Simulation summary

LAK predicts that the Na<sub>2</sub>PS<sub>3</sub> (110) surface (space group C2/m, no. 12) (16.7 Å film) has a valence band maximum below the vacuum level of 5.34 eV.
rev-vdW-DF2 predicts that the Ba<sub>2</sub>LaSbO<sub>6</sub> (010) surface (space group C2/m, no. 12) (12.1 Å film) has a valence band maximum below the vacuum level of 5.11 eV.
PBE+rVV10L gives a sheet of PtSSe (space group P2<sub>1</sub>/m, no. 11) (1 layer) a valence band maximum below the vacuum level of 5.91 eV.
rev-vdW-DF2 gives a sheet of rhombohedral MoS<sub>2</sub> (2 layers) (remark: doubtful) a valence band maximum below the vacuum level of 5.64 eV. When MoS2 (2H monolayer, P63/mmc) is measured, the ionisation energy is 6.02 eV (monolayer, UPS).
DFT (PBEsol) predicts that a (001) film of Al<sub>2</sub>Si<sub>2</sub>O<sub>7</sub> (about 9 Å thick (on the ordered crystal's own axes), with In for the outermost Al) has a valence band maximum below the vacuum level of 5.02 eV.
HSE06@PBE gives the Na<sub>3</sub>HF<sub>2</sub> (001) surface (space group C2/m, no. 12) (12.7 Å film) a valence band maximum below the vacuum level of 5.47 eV.
DFT (PBE) predicts that the β-Cu<sub>2</sub>P<sub>2</sub>O<sub>7</sub> (110) surface (space group C2/m, no. 12) (10.4 Å film) has a valence band maximum below the vacuum level of 6.61 eV.
revPBE+D3(BJ) gives a sheet of In<sub>4</sub>Te<sub>2</sub>SeS (remark: doubtful) a valence band maximum below the vacuum level of 5.31 eV.
r²SCAN+D3(BJ) predicts that the (100) surface of Al3P2As (space group I-4m2) (3.9 Å film) has a valence band maximum below the vacuum level of 6.05 eV.
r²SCAN+rVV10 predicts that the GeSiN<sub>2</sub>O (100) surface (space group P2<sub>1</sub>, no. 4) (4.8 Å film) has a valence band maximum below the vacuum level of 7.17 eV.
PBE0@PBE gives a sheet of HfZrSe<sub>4</sub> (space group C2/m, no. 12) (1 layer) a valence band maximum below the vacuum level of 6.26 eV.
DFT (PBEsol) predicts that the matlockite-type PbFBr (100) surface (8.3 Å film) has a valence band maximum below the vacuum level of 6.45 eV.
DFT (r2SCAN) predicts that the Al<sub>2</sub>CS (11-20) surface (space group R3m, no. 160) (3.5 Å film) has a valence band maximum below the vacuum level of 4.99 eV.
DFT (LDA) gives a sheet of Tl2O (space group R-3m) (4 layers) a valence band maximum below the vacuum level of 4.99 eV.
HSE06@PBE gives the LuYO<sub>3</sub> (11-20) surface (space group P3m1, no. 156) (7.2 Å film) a valence band maximum below the vacuum level of 5.82 eV.
DFT (PBEsol) predicts that the α-Ga<sub>2</sub>O<sub>3</sub> (0001) surface (space group R-3c, no. 167) (9.0 Å film) has a valence band maximum below the vacuum level of 6.97 eV.
DFT (PBE) predicts that the ZnS (11-20) surface (space group R3m, no. 160) (7.7 Å film) has a valence band maximum below the vacuum level of 6.17 eV. When ZnS (phase not stated) is measured, the ionisation energy is 7.6 eV.
optB88-vdW predicts that the NiNbO<sub>4</sub> (001) surface (space group P2/c, no. 13) (9.9 Å film) has a valence band maximum below the vacuum level of 7.19 eV.
DFT (PBEsol) predicts that the (100) surface of YSc2InN4 (space group I-4m2) (6.9 Å film) has a valence band maximum below the vacuum level of 3.76 eV.
DFT (PBE) predicts that the (001) surface of cubic RbBH4 (space group F-43m) (17.4 Å film) has a valence band maximum below the vacuum level of 6.55 eV.
PBE0@PBE predicts that the YNbO<sub>4</sub> (001) surface (space group P2/c, no. 13) (5.3 Å film) has a valence band maximum below the vacuum level of 8.84 eV.
DFT (PBEsol) gives the orthorhombic perovskite SrHfO<sub>3</sub> (001) surface (space group Pnma, no. 62) (8.6 Å film) a valence band maximum below the vacuum level of 5.83 eV.
PBE0@PBE gives a sheet of SnGeS<sub>2</sub> (space group Pmc2<sub>1</sub>, no. 26) (1 layer) (remark: doubtful) a valence band maximum below the vacuum level of 5.73 eV.
SCAN gives the cristobalite-type GeO<sub>2</sub> (001) surface (space group P4<sub>1</sub>2<sub>1</sub>2, no. 92) (10.8 Å film) a valence band maximum below the vacuum level of 8.35 eV.